Computed values

Crystal	Space group	System	Functional	Remark	Result	observed
BaMgPb	P4/nmm	-	N12	-	elastic constant C33 39.39 GPa; elastic constant C44 12.03 GPa; Poisson's ratio (Hill average) 0.240; longitudinal speed of sound in a polycrystal 2.882 km/s; transverse speed of sound in a polycrystal 1.686 km/s; elastic Debye temperature 171.9 K	-
Nb5Te4	I4/m, #87	-0.5% (001) biaxial strain	PET-OMAD-S (machine-learned potential)	-	volume 21.2 Å³/atom	unstrained Nb5Te4 (I4/m): volume = 21.63 Å³/atom (diffraction)
RhCu	I41/amd	-	MACE-MPA-0 (machine-learned potential)	-	bulk modulus 174 GPa	-
RuFeCoGa	P4/nmm	-	MACE-MPA-0 (machine-learned potential)	-	volume 12.7 Å³/atom	-
SnIr7	Fm-3m, #225	-	r2SCAN+SOC	-	calculated band gap 0.00 eV	-
MnCl3	R-3, #148	-	SOGGA	-	net magnetic moment 1.00 μB/atom	-
Lu3CP	Cmcm, #63	-	BLYP	-	density of states within about 0.2 eV of the Fermi level 0.755 states/eV per atom	-
Ge13C	Imm2, #44	-	PBEsol	-	volume 21.0 Å³/atom	-
Al2PtCo2Ti	Amm2, #38	-	PBEsol+DMFT	-	largest lasting moment of a d shell in the paramagnet 0.439 μB; largest instantaneous moment of a d shell 1.583 μB; mass enhancement of the quasiparticles 1.651	-
ordered Hg0.75Zn0.25Se	Amm2, #38	-	LDA	-	volume 26.5 Å³/atom	-
L12-ordered PtFe3	-	+0.5% (111) biaxial strain	r²SCAN	-	lattice constant a 3.731 Å; density 11.60 g/cm³; mean distance to the nearest neighbour 2.616 Å; shortest distance from Fe to its first shell of neighbours 2.616 Å; longest distance from Fe to its first shell of neighbours 2.660 Å; strain normal to the (111) plane -1.983 %	unstrained PtFe3 (L1_2 cubic, Pm-3m): a = 3.73 Å
COSe	R3m, #160	lattice parameters set to COS values	HSE06+D3	-	bulk modulus 9 GPa	-
Cd2SnSSe2	P-3m1	-	SCAN	doubtful: it includes the strain energy of another functional's geometry	formation energy -0.53 eV/atom	-
Al4Ta3	I4/mmm, #139	-	PET-OMAD-S (machine-learned potential)	-	formation energy -0.08 eV/atom	-
MoN	P63/mmc	+3% shear strain between [0001] and [11-20]	PBEsol	-	density of states within about 0.2 eV of the Fermi level 0.387 states/eV per atom; energy relative to the unstrained cell 6.560 meV/atom; shear stress 7.138 GPa	-
cubic Laves phase Rh2Eu	-	-3.6% (001) biaxial strain	MACE-MPA-0 (machine-learned potential)	-	energy relative to the unstrained cell 26.93 meV/atom; mean in-plane stress, positive in tension -6.784 GPa	-